InBNAs (P3m1)
functional: rev-vdW-DF2
remark: doubtful: the cell's symmetry or starting geometry may have kept it from a lower structure
density of states within about 0.4 eV of the Fermi energy: 0.253 states/eV per atom

YFe3 (R-3m)
functional: PBEsol
density of states within about 0.4 eV of the Fermi energy: 1.040 states/eV per atom
spin polarization near the Fermi level: -11.15 %
largest local magnetic moment (spin contribution): 1.950 μB
experiment: ordered moment 1.77 μB (polycrystal, for Fe, 2 K, mean over Fe sites)

MnFeCo2Pt2Ni2 (P4/mmm)
functional: PBE
density of states within about 0.4 eV of the Fermi energy: 0.952 states/eV per atom
spin polarization near the Fermi level: -22.15 %
largest local magnetic moment (spin contribution): 3.232 μB

Ag6TeSe5 (#156), -1.5% uniaxial strain along [0001]
functional: PBEsol
density of states within about 0.4 eV of the Fermi energy: 0.340 states/eV per atom
elastic strain energy: 1.223 meV atom⁻¹
stress along the uniaxial loading direction (positive for tension): -1.021 GPa

HfNb5N6 (#187), on the lattice of HfZr5N6
functional: LDA (VWN)
density of states within about 0.4 eV of the Fermi energy: 0.356 states/eV per atom

ReMoO6 (#90), -1% biaxial strain in the (100) plane
functional: optB88-vdW
density of states within about 0.4 eV of the Fermi energy: 0.155 states/eV per atom

α-pentatantalum trisilicide (#140), +1.6% biaxial strain in the (001) plane, other dimensions held
functional: PBEsol
density of states within about 0.4 eV of the Fermi energy: 0.388 states/eV per atom
elastic strain energy: 13.10 meV atom⁻¹
avg. in-plane stress (+ = tension): 8.150 GPa

TaW3S7Se (#156), +3% shear strain between [1-100] and [0001]
functional: GFN1-xTB (tight binding)
density of states within about 0.4 eV of the Fermi energy: 0.231 states/eV per atom
elastic strain energy: 0.324 meV atom⁻¹
shearing stress: 0.210 GPa